crystal  symmetry  system  measured  method  calculated band gap [eV]
MoAsP  Pmn21  -  -  PBEsol+DMFT  0.26
Ba2GeSe4  P21/m  -  -  rSCAN  1.89
ordered GaAs0.4Sb0.6  Imm2  using the Al5As2Sb3 cell parameters  -  HSE06 hybrid DFT  0.51
Sr6Ca2N4Se  R3m  (0001) in-plane biaxial strain of -0.8%  -  r²SCANh  0.82
AuGeAs2  C2/m  at a pressure of 5 GPa  -  r²SCAN+SOC  0.00
RuCu3  P-6m2  -  -  DFT-LDA  0.00
Na2YScSe2S2  P2/m  -  -  r²SCAN+D3(BJ)  2.06
MgCd3Te3Se  R3m  -  -  HSE06 hybrid DFT  1.82
2H-YCuO2  P63/mmc  -  YCuO2 (phase not stated): optical gap = 3.5 eV  M06-SX  4.33
CuCrO2 (copper(I) chromite)  Cmcm  at a pressure of 3 GPa  CuCrO2 (R-3m) at ambient pressure: band gap = 3.2 eV  DD-r²SCANH  2.87
WVS3Se  P3m1  +1.5% biaxial strain in the (0001) plane  -  PBEsol+SOC  0.00
WRu2  P-1  -  -  TM  0.00
Sr2PoS  P4/mmm  -  -  HSE06 hybrid DFT  2.57
MgVAsO2F8  Cm  -  -  GW (G0W0 from r²SCAN)  6.43
wurtzite cadmium monosulfide  -  +3% strain along [0001], no Poisson relaxation  unstrained CdS (greenockite, P63mc): band gap = 2.4 eV  DFT (PBEsol)  0.97
V3Te2  I4/mmm  -  -  rVV10  0.00
ZnMoN2  P63/mmc  (10-10) in-plane biaxial strain of -1.5%  -  HSE12s  1.03
PbTiTeO6  P312  -  -  HSE06 hybrid DFT  2.74
Al4N3P  P3m1  at a pressure of 6 GPa  -  DFT (PBEsol)  0.00
Li2O (dilithium oxide)  Fm-3m  -  band gap = 8.0 eV  HSE06 hybrid DFT  6.65
herzenbergite (stannous sulfide)  -  at a pressure of 1.5 GPa  SnS (orthorhombic, Pnma) at ambient pressure: band gap = 1.08 eV  PBE0-1/3  2.12
MgHg2Se3  Cmc21  -  -  ωB97X  5.26
AgHgPO4  Pc  -  -  vdW-DF3-opt2  1.09
InAl3AsSb3  R3m  -  -  B3PW91  1.37